compound	case	functional	volume [Å³/atom]	experimental value
rhombohedral aluminum fluoride	under 8 GPa pressure	DFT (PBE)	10	AlF3 (R-3c) at ambient pressure: volume = 10.90 Å³/atom (diffraction)
AuCu3-type YPd$_3$	-	DFT (PBEsol)	17	volume = 16.74 Å³/atom (diffraction)